Within PBEsol, TbOF (space group R-3m) is found to have a net spin moment of 2.00 μ_B/atom.
Ba2PdNiSb2 (space group P-6m2, no. 187) (+2.4% biaxial strain in the (0001) plane) was studied in v2-sregTM, where its net spin moment equals 0.08 μ_B/atom.
Within LDA (VWN), ordered PuAs0.75P0.25 (space group Pm-3m, no. 221) is found to have a net spin moment of 2.48 μ_B/atom.
DyNiSb (space group P42/mmc, no. 131) was studied in PBEsol, where its net spin moment equals 1.61 μ_B/atom.
Co3Pd2 (space group P4/mmm, no. 123) was studied in r2SCAN+rVV10, where its net spin moment equals 1.31 μ_B/atom.
VMo3S7Se (space group P3m1) was studied in r2SCAN+D3(BJ), where its net spin moment equals 0.08 μ_B/atom.
Ba2UMnS6 (space group Fm-3m, no. 225) was studied in TASK, where its net spin moment equals 0.50 μ_B/atom.
Gd2Ag2In (space group P4/mbm, no. 127) was studied in PBEsol, where its net spin moment equals 2.91 μ_B/atom.
Within rMGGAC, MnPt6Zn (space group P4/mmm, no. 123) is found to have a net spin moment of 0.58 μ_B/atom.
Within LDA, IrCo2NiGa4 (space group R-3m, no. 166) is found to have a net spin moment of 0.15 μ_B/atom.
Within PBEsol, Mg6MnAs2 (space group P3) is found to have a net spin moment of 0.33 μ_B/atom.
Within PBEsol, Fe4N3 (space group I4/mmm, no. 139) (spins alternating (100) planes) is found to have a net spin moment of 0.00 μ_B/atom.
Within r2SCAN, CaEuMg4Cu4 (space group P-1, no. 2) is found to have a net spin moment of 0.72 μ_B/atom.
Within GAM, FeZn5Cd (space group Ama2, no. 40) is found to have a net spin moment of 0.28 μ_B/atom.
Within LDA, Mg2MnCdSeTe3 (space group Pm) (remark: not the ground state) is found to have a net spin moment of 0.62 μ_B/atom.
Within PBE+U, LiGdSn (space group P63mc, no. 186) is found to have a net spin moment of 1.18 μ_B/atom.
Within PBEsol+U+SOC, RbPrS2 (space group R-3m, no. 166) (+1.5% biaxial strain in the (0001) plane, other dimensions held) (remark: doubtful: the run may have ended in a false, metastable or unconverged electronic or spin state) is found to have a net spin moment of 0.49 μ_B/atom.
U3ReO12 (space group Im-3m) (+2.25% biaxial strain in the (110) plane) was studied in LDA+U, where its net spin moment equals 0.06 μ_B/atom.
Within PBEsol, Rh4Fe (space group R-3m, no. 166) (at 12 GPa) (remark: doubtful) is found to have a net spin moment of 0.48 μ_B/atom.
Rb4MoS4 (space group P-43m, no. 215) (+3.6% shear strain between [110] and [001]) was studied in HSE06@PBE, where its net spin moment equals 0.22 μ_B/atom.
Within HSE06, Zn2MnPN4 (space group Amm2, no. 38) is found to have a net spin moment of 0.00 μ_B/atom.
Within r2SCAN, Sr2Ag2MnO2Se2 (space group I4/mmm, no. 139) is found to have a net spin moment of 0.53 μ_B/atom.
NpNi2 (space group R-3m) (+1.5% uniaxial strain along [0001]) was studied in PBEsol, where its net spin moment equals 0.00 μ_B/atom. Experiment gives unstrained NpNi2 (Fd-3m) a saturation moment per atom of 0.4 μB.
Within HSE06, ordered Mg0.5Cd0.5CoO2 (space group Cmmm, no. 65) is found to have a net spin moment of 0.75 μ_B/atom.
Within MS1, FeCoNi (space group Pnma, no. 62) is found to have a net spin moment of 1.67 μ_B/atom. Measurements on Fe0.3333Co0.3333Ni0.3333 (alloy, Fm-3m) find a saturation moment per atom of 1.7 μB (5 K, SQUID magnetometry).
Within r2SCAN, Mn5Fe2Pt7 (space group P4/mmm) (remark: not the ground state) is found to have a net spin moment of 2.15 μ_B/atom.
Within PBEsol, La2FeTe (space group R-3m) is found to have a net spin moment of 0.22 μ_B/atom.
Within vdW-DF-cx, CrInAl2 (space group I4/mmm, no. 139) is found to have a net spin moment of 0.00 μ_B/atom.
Within r2SCAN, Fe3PtPd2Ni2 (space group Amm2) is found to have a net spin moment of 1.44 μ_B/atom.
UAsTe (space group P4/nmm, no. 129) (+4.5% biaxial strain in the (001) plane) was studied in r2SCAN, where its net spin moment equals 0.86 μ_B/atom. In the lab, unstrained UAsTe (I4/mmm) shows a saturation moment per atom of 0.43 μB (magnetization).
Within PBEsol, Ca3FeRuO8 (space group R3m) (on the lattice of Ba3FeRuO8) is found to have a net spin moment of 0.44 μ_B/atom.
NpN (neptunium nitride) (space group Fm-3m, no. 225) was studied in r2SCAN, where its net spin moment equals 1.82 μ_B/atom. Measurements on NpN (Fm-3m) find a saturation moment per atom of 0.7 μB (NaCl type).